Crystal	Space group	Method	Atomic volume [Å³ per atom]	experiment
cobalt hydride (Co₆H)	R3̄m, #166	DFT (r2SCAN)	9.5	-
barium magnesium phosphide (BaMg₂P₂)	P3̄m1, #164	rev-vdW-DF2	24.9	-
BaF₅OPa	C2, #5	DFT (r2SCAN)	14.7	-
rubidium iron fluoride (Rb₂FeF₄)	I4/mmm, #139	DFT (r2SCAN)	17.3	-
Ca(OH)2	Pca21	r2SCAN+rVV10	9.3	Ca(OH)2 (P-3m1): volume = 10.97 Å³/atom (298 K, diffraction)
As2S3	P63cm	vdW-DF-cx	23.9	As2S3 (P21/c): volume = 23.38 Å³/atom (diffraction)
niobium vanadium indium carbide (NbVInC)	P3̄m1, #164	DFT (r2SCAN)	14.6	-
GdRh5H4	P1	DFT (r2SCAN)	11.3	-